Simulation summary

We ran SG4 on InCsSe2 (space group I-4m2) (using the CsInTe2 cell parameters) (remark: without LO-TO splitting) and found that its highest Γ-point phonon frequency is 187 cm⁻¹. We ran r²SCAN on AlGa2N3 (space group I-4m2) (remark: without LO-TO splitting) and found that its highest Γ-point phonon frequency is 755 cm⁻¹. When SnTaNbSe6 (space group P3m1) is calculated with rVV10 (remark: without LO-TO splitting), the highest Γ-point phonon frequency is 268 cm⁻¹. When Al2NiRh (space group Fm-3m) is calculated with GGA-PBEsol (remark: without LO-TO splitting), the highest Γ-point phonon frequency is 335 cm⁻¹. When SnInAg2Sb2 (space group R3m) is calculated with GGA-PBEsol (remark: without LO-TO splitting), the highest Γ-point phonon frequency is 135 cm⁻¹. When Sc3Pd2Mg3Si (space group P-62m) is calculated with GGA-PBEsol (remark: without LO-TO splitting), the highest Γ-point phonon frequency is 341 cm⁻¹. When B1 PbS (ε_biax = -1% in the (111) plane) is calculated with DFT-LDA (remark: without LO-TO splitting), the highest Γ-point phonon frequency is 89 cm⁻¹. As measured, unstrained PbS (Fm-3m) has a highest zone-centre phonon of 65.04 cm⁻¹ (300 K, zone-centre TO phonon). When Mo3WS8 (space group P-6m2) (applied [1-100]–[0001] shear of +2.25%) is calculated with PET-OMAD-S+D3(BJ) (machine-learned potential) (remark: without LO-TO splitting), the highest Γ-point phonon frequency is 470 cm⁻¹. When AuRuZrMg (space group P4mm) is calculated with GGA-PBEsol (remark: without LO-TO splitting), the highest Γ-point phonon frequency is 304 cm⁻¹. When Cu3Si2 (space group R-3m) (applied [0001]–[1-100] shear of +3.38%) is calculated with PET-OMAD-S (machine-learned potential) (remark: without LO-TO splitting), the highest Γ-point phonon frequency is 340 cm⁻¹. When AlIn3P3As (space group Cm) (using the In3AlP3Sb cell parameters) is calculated with PET-OMat-S+D3(BJ) (machine-learned potential) (remark: without LO-TO splitting), the highest Γ-point phonon frequency is 387 cm⁻¹. We ran HSE on Rh2PtSn (space group P4/mmm) (remark: without LO-TO splitting) and found that its highest Γ-point phonon frequency is 224 cm⁻¹. When NiIrGe4 (space group P4/mmm) is calculated with r²SCAN (remark: without LO-TO splitting), the highest Γ-point phonon frequency is 235 cm⁻¹. We ran GGA-PBEsol on AlSnKF6 (space group P1) (remark: without LO-TO splitting) and found that its highest Γ-point phonon frequency is 603 cm⁻¹. We ran GGA-PBEsol on Y2O2ClBr (space group P4mm) (remark: without LO-TO splitting) and found that its highest Γ-point phonon frequency is 542 cm⁻¹. When Al2CuLiSe4 (space group I-4) is calculated with rev-vdW-DF2 (remark: without LO-TO splitting), the highest Γ-point phonon frequency is 378 cm⁻¹. When HgZn4Te5 (space group I-4m2) (+2.4% shear strain between [100] and [001]) is calculated with Stillinger-Weber (force field) (remark: without LO-TO splitting), the highest Γ-point phonon frequency is 276 cm⁻¹. When In2NiRh (space group Fm-3m) is calculated with GGA-PBEsol (remark: without LO-TO splitting), the highest Γ-point phonon frequency is 179 cm⁻¹. When AgTiB (space group Cmcm) is calculated with GGA-PBEsol (remark: without LO-TO splitting), the highest Γ-point phonon frequency is 848 cm⁻¹. We ran MACE-MPA-0+D3(BJ) (machine-learned potential) on AlCdSbSe (space group R3m) (ε_biax = -1% in the (0001) plane) (remark: without LO-TO splitting) and found that its highest Γ-point phonon frequency is 327 cm⁻¹. We ran r²SCAN on BaHSCl (space group P63mc) (remark: without LO-TO splitting) and found that its highest Γ-point phonon frequency is 2712 cm⁻¹. We ran r²SCAN on In5P3As2 (space group I-4m2) (remark: without LO-TO splitting) and found that its highest Γ-point phonon frequency is 325 cm⁻¹. When Hg5CdSe2Te4 (space group Cm) (under 3 GPa) is calculated with Stillinger-Weber (force field) (remark: without LO-TO splitting), the highest Γ-point phonon frequency is 240 cm⁻¹. We ran GGA-PBEsol on Nb2Hf3Sc (space group P-62m) (remark: without LO-TO splitting) and found that its highest Γ-point phonon frequency is 201 cm⁻¹.